Computed values

We ran DFT-PBEsol on ScZrTe (100) (space group No. 129) (film thickness 12.2 Å) and found that its surface energy per unit area is 1.22 J m⁻².

When FeCoNi₃ (112̄0) (space group No. 160) (film thickness 6.1 Å) is calculated with DFT-PBEsol, the electron work function is 4.51 eV.

We ran r2SCAN+D3(BJ)-ATM on a neutral Mo vacancy in a sheet of NbMoSe₄ (36-atom simulation cell) and found that its electron work function is 5.61 eV.

We ran hybrid DFT (HSE06) on HfTi₄MoN₆ (100) (space group No. 12) (film thickness 4.5 Å) and found that its electronic DOS in a window of about ±0.2 eV centered on the Fermi energy is 0.300 states/eV per atom.

When a slab model of the (100) surface of RuIr₂Co (approximately 8 Å in thickness, {110}-oriented in the parent tetragonal frame, nickel in place of the outermost ruthenium) is calculated with HISS, the calculated bandgap is 0.00 eV.

When YScAuAg (110) (space group No. 99) (film thickness 7.3 Å) is calculated with r2SCAN+SOC, the surface energy per unit area is 1.15 J m⁻².

When a two-dimensional crystal of ordered WS₁.₅Se₀.₅ (space group No. 8) (1-layer-thick film) is calculated with rev-vdW-DF2 (remark: doubtful), the ionization potential (IP) is 5.94 eV.

When a neutral Pd vacancy in Sr3PdGa3 (space group P-1) (28-atom cell, from the pure elements) is calculated with PET-MAD-S 1.6 (machine-learned potential), the formation energy is 2.11 eV.

We ran DFT-PBEsol on substitutional Na on the Al site (site 2 of 3) in FeAl₆ (space group No. 63) (sublattice concentration 1/24) and found that its electronic DOS in a window of about ±0.4 eV centered on the Fermi energy is 0.312 states/eV per atom.

When neutral antisite Ti on the Ta sublattice (next to 1 Ti and 7 W) in TiTa₆W₅ (space group No. 71) (relative to the pure elements, supercell of 24 atoms) is calculated with PET-OMAD-S (machine-learned potential), the formation energy is 0.25 eV.

We ran DFT (r2SCAN) on substitutional In on the Cd site (next to 2 S and 2 Se) in ordered CdS₀.₇₅Se₀.₂₅ (space group No. 115) (sublattice concentration 1/16) and found that its cell length a is 4.219 Å, its length of lattice vector c is 11.91 Å, its average bond length at the dopant site (4 nearest neighbors) is 2.608 Å and its change in average atomic volume is 1.072 %.

When Cu substituting for Pb in pyrite-type PbO2 (space group Pa-3) (1 in 8) is calculated with r2SCAN+rVV10, the total spin moment m_s of the cell is 0.969 μB and the max. atomic spin moment m_s is 0.578 μB.

When TiFe4In (space group F-43m) is calculated with DFT-PBEsol (remark: doubtful), the electronic DOS in a window of about ±0.4 eV centered on the Fermi energy is 0.795 states/eV per atom, the electron spin polarization in an energy window around E_F is -5.78 % and the max. atomic spin moment m_s is 1.700 μB.

When substitutional Er on the Mg site in zinc-blende MgSe (sublattice concentration 1/27) is calculated with DFT (r2SCAN) (remark: doubtful), the total spin moment m_s of the cell is 2.642 μB and the max. atomic spin moment m_s is 2.441 μB.

When substitutional Sc on the Ni site in L12 Ni₃In (sublattice concentration 1/24) is calculated with DFT-PBEsol, the substitution energy is -0.94 eV.

We ran r2SCAN+D3(BJ)-ATM on N substituting for O in antiperovskite Rb3AuO (space group Pm-3m) (1 in 7) and found that its total spin moment m_s of the cell is 1 μB and its max. atomic spin moment m_s is 1.060 μB.

When a neutral Br vacancy (15-fold site) in Sr₇H₁₂Br₂ (space group No. 174) (63-atom simulation cell) is calculated with DFT (LDA), the total spin moment m_s of the cell is 1.002 μB and the max. atomic spin moment m_s is 0.023 μB.

We ran DFT-PBEsol on Ag₃Cu₄ (112̄0) (space group No. 166) (film thickness 4.1 Å) and found that its calculated bandgap is 0.00 eV.

We ran DFT (r2SCAN) on SrMgHfPt₂ (space group No. 119) and found that its electronic DOS in a window of about ±0.2 eV centered on the Fermi energy is 0.590 states/eV per atom.

When Pd₄AgSn (100) (space group No. 12) (film thickness 4.2 Å) is calculated with DFT (r2SCAN), the average nearest-neighbor distance is 2.702 Å, the slab thickness between the outermost nuclei is 2.668 Å and the shortest interatomic distance d_min is 2.668 Å.

When neutral antisite Bi on the Tl sublattice (site 1 of 2) in ScTl₂BiSe₄ (space group No. 10) (32-atom simulation cell) is calculated with HSEsol (remark: doubtful), the calculated largest energy gap near the Fermi level is 0.276 eV.

When UIrSi₃ (space group No. 107) is calculated with DFT-PBEsol, the electronic DOS in a window of about ±0.4 eV centered on the Fermi energy is 1.384 states/eV per atom, the electron spin polarization in an energy window around E_F is 65.84 % and the max. atomic spin moment m_s is 1.878 μB.

When neutral antisite Au on the Zr sublattice in HfZrAuAg (space group No. 99) (32-atom simulation cell) is calculated with DFT (r2SCAN), the electronic DOS in a window of about ±0.4 eV centered on the Fermi energy is 0.531 states/eV per atom.

When Co₂NiGa₃ (110) (space group No. 123) (film thickness 7.9 Å) is calculated with HISS, the calculated bandgap is 0.00 eV.

When Mg₂TiRh₄In (space group No. 123) is calculated with HSE03, the electronic DOS in a window of about ±0.4 eV centered on the Fermi energy is 0.223 states/eV per atom.

We ran DFT-PBEsol on TiNbAl₆ (space group No. 12) (remark: without LO-TO splitting) and found that its highest-frequency Γ mode without LO–TO splitting is 354 cm^-1.

When neutral antisite vanadium on the Ge sublattice in Sc₂V₂Ge₂N (space group No. 139) (relative to the pure elements, supercell of 35 atoms) is calculated with MS-PBEl (remark: doubtful: it includes the strain energy of another functional's geometry), the formation energy is 2.33 eV.

We ran HISS on RbNa₂NiO₂ (100) (space group No. 139) (film thickness 4.6 Å) (remark: doubtful: this k-mesh is coarse for a metal) and found that its E_vac − E_CBM is 1.45 eV.

When AgSn₅ (space group No. 69) is calculated with DFT-PBEsol, the cell length a is 9.539 Å, the b is 9.547 Å and the length of lattice vector c is 13.58 Å.

When fcc YH₂ is calculated with DFT (r2SCAN), the bulk modulus B is 85 GPa. Experiment gives YH2 (Fm-3m) a bulk modulus of 85.34 GPa (polycrystal, resonant ultrasound spectroscopy).

When the (100) surface of Pt7Ag5 (space group P2/m) (17.8 Å film) is calculated with r2SCAN+SOC, the electronic DOS in a window of about ±0.2 eV centered on the Fermi energy is 0.827 states/eV per atom.

We ran DFT (r2SCAN) on V₄Ru₄Ir₅ (100) (space group No. 87) (film thickness 14.5 Å) and found that its calculated bandgap is 0.00 eV.